DFT results

* cubic Br6 Pb1 Tl2 [#225]: HSEsol formation energy per atom -0.67 eV atom⁻¹
* tetragonal F2 Li2 Ni3 O3 [#139]: r²SCAN+U formation energy per atom -1.97 eV atom⁻¹
* monoclinic F3 Li2 Mn1 O1 [#12]: r²SCAN+U formation energy per atom -2.80 eV atom⁻¹
* orthorhombic As2 Ba1 Rb4 [#62]: r²SCAN+rVV10 formation energy per atom -0.65 eV atom⁻¹
* hexagonal As1 Ba1 H1 Mg1 [#186]: GGA-PBE formation energy per atom -0.75 eV atom⁻¹
* hexagonal K1 Ta1 Te3 [#194]: r²SCAN formation energy per atom -0.66 eV atom⁻¹
* V2B [I4/mcm]: GGA-PBE formation energy per atom -0.56 eV atom⁻¹
* KFeO2 [Fd-3m]: r²SCAN+U formation energy per atom -1.64 eV atom⁻¹; vs measured: KFeO2 (Pbca): formation enthalpy = -691 kJ/mol (298 K, thermochemical tables)
* ThRh2B2C [I4/mmm]: r²SCAN formation energy per atom -0.74 eV atom⁻¹
* monoclinic B2 Ba2 Cd1 O6 [#12]: r²SCANh formation energy per atom -2.71 eV atom⁻¹
* MnFe2P6 [Pnnm]: GGA-PBE formation energy per atom -0.53 eV atom⁻¹
* orthorhombic B1 Br3 Fr1 H1 [#62]: HSE06+D3 formation energy per atom -0.98 eV atom⁻¹
* rhombohedral NaLaO₂ (sodium lanthanum oxide) [#166]: r²SCAN formation energy per atom -2.71 eV atom⁻¹
* Ba3CuBeO5 [P21/m]: r²SCAN formation energy per atom -2.41 eV atom⁻¹
* rhombohedral Mn3 O8 Zn2 [#166]: GGA-PBE formation energy per atom -1.54 eV atom⁻¹
* tetragonal Hg1 Pd5 Se1 [#123]: GGA-PBE formation energy per atom -0.20 eV atom⁻¹
* tetragonal Cu2 La1 O4 Sr1 [#121]: GGA-PBE formation energy per atom -1.94 eV atom⁻¹
* CsTl2Cl3 [P-3m1]: GGA-PBE formation energy per atom -1.32 eV atom⁻¹
* orthorhombic Cs1 F5 Si1 [#62]: r²SCAN formation energy per atom -3.41 eV atom⁻¹
* hexagonal C1 Cr1 Ge1 Mn1 [#186]: GGA-PBE formation energy per atom -0.07 eV atom⁻¹
* hexagonal As1 Bi2 Ca6 [#189]: r²SCAN formation energy per atom -0.90 eV atom⁻¹
* 2H-molybdenum(IV) telluride: r²SCAN formation energy per atom -0.30 eV atom⁻¹; vs measured: MoTe2 (P21/m): formation enthalpy = -0.2902 eV/atom (powder, 298.15 K, quoted from O'Hare and Hope)
* pseudobrookite magnesium dititanate: GGA-PBE formation energy per atom -3.00 eV atom⁻¹; vs measured: formation enthalpy = -3.2493 eV/atom (298 K)
* trigonal As2 Co1 Hf1 [#164]: r²SCAN formation energy per atom -0.65 eV atom⁻¹
* NaCl-type cadmium(II) sulfide: HSEsol formation energy per atom -0.66 eV atom⁻¹; vs measured: CdS (α (hexagonal), P63mc): formation enthalpy = -162 kJ/mol, or -0.84 eV/atom (298 K)
* rhombohedral N2 Ni1 Ti1 [#166]: r²SCAN formation energy per atom -0.88 eV atom⁻¹
* rhombohedral LiBePO₄ (lithium beryllium phosphate) [#146]: r²SCAN0 formation energy per atom -2.77 eV atom⁻¹
* tetragonal Cu1 Fe1 Se2 Tl1 [#119]: r²SCAN formation energy per atom -0.35 eV atom⁻¹
* Be2C [Fm-3m]: GGA-PBE formation energy per atom -0.23 eV atom⁻¹; vs measured: formation enthalpy = -117.2 kJ/mol, or -0.4049 eV/atom (298 K)
* cubic Ga1 Mg1 Pt1 [#216]: r²SCAN formation energy per atom -0.69 eV atom⁻¹
* double perovskite La₂ZnPtO₆: GGA-PBE formation energy per atom -2.19 eV atom⁻¹
* V2CO [R-3m], no spin: r²SCAN formation energy per atom -1.32 eV atom⁻¹